Simulation summary

When a vacant tellurium site in GaGeTe in R-3m is calculated with r²SCAN+rVV10 with HSE06 band edges, the (−1/0) defect level above the top of the valence band is 0.47 eV, the (−1/0) defect level below the bottom of the conduction band is 0.43 eV, the (−2/−1) defect level above the top of the valence band is 0.53 eV and the (−2/−1) defect level below the bottom of the conduction band is 0.37 eV.
We ran r²SCAN+rVV10 on CrPSe3 in P21/m and found that its m(Cr) is 2.86 μB. In experiments on CrPSe3 (C2/m), the ordered moment is 3.2 μB (for Cr, 25 K, neutron powder diffraction).
We ran r²SCAN+rVV10 on HgNp2Br8 in C2/m and found that its Np–Br nearest-neighbor distance is 2.67 Å and its Hg–Br nearest-neighbor distance is 3.28 Å.
When a vacant oxygen site in HfZrO4 in Cmmm (Wyckoff site 4j, x = 0, y = 0.19, z = 0.5, optimal growth conditions for forming the defect) is calculated with r²SCAN with HSE06 band edges (remark: further charges may be stable), the energy of defect formation with the Fermi level at the gap centre is -0.42 eV.
We ran r²SCAN+U on a random alloy of Sr1.333Ba0.667Ti6O13 in C2/m and found that its E_form is -3.33 eV per atom.
We ran r2SCAN on a (10-10) slab of Li4TaNb3O12 in R3 (outermost layer 4 O, subsurface Li4TaNb3O4) and found that its γ_avg is 1.24 J/m², its E − E_VBM of occupied surface states is 0.42 eV, its onset of empty surface states below the bulk CB edge is 0.17 eV and its average tensile surface stress (τ_11 + τ_22)/2 is 0.1 N/m.
When Si on N's site next to interstitial O in β-Si3N4 in P63/m is calculated with r2SCAN (remark: Si_N–O_i(+3) can rearrange into a lower defect; the host may rearrange around Si_N–O_i(+3); Si_N–O_i can rearrange into a lower defect), the metastable (+2/+3) defect level above the top of the valence band is 0.44 eV.
When a defect pair of a substitutional oxygen impurity at the carbon site and a nitrogen interstitial defect in 4H-SiC in P63mc is calculated with HSE06 (remark: O_C–N_i(+1) can rearrange into a lower defect; O_C–N_i can rearrange into a lower defect; N_i can rearrange into a lower defect), the complex binding energy ((O_C-N_i)⁺¹ from O_C⁺² + N_i⁻¹, positive if bound) is 2.95 eV.
We ran r2SCAN on the (100) surface of Sr2AgIrO6 in P-1 (ending in O over O and O, from the bulk band edges) and found that its E_vac − E_CBM is 5.05 eV.
We ran r²SCAN+rVV10 on a neutral vacant arsenic site in SrCaMgAs2 in Cmc21 (4a position, fractional coordinates 0, 0.17, 0.55, arsenic-rich environment) and found that its defect formation energy without geometry optimisation is 4.38 eV.
We ran HSE06 on a (152) slab of GaAl4P5 in Imm2 (outermost layer GaAl4P5, subsurface GaAl4P5, from the bulk band edges) and found that its ionisation energy is 6.12 eV.
We ran r²SCAN+U on a (001) slab of Cd2Mn3O8 in C2/m (outermost layer O, subsurface O and 2 Mn, from the bulk band edges) and found that its E_vac − E_CBM is 5.11 eV.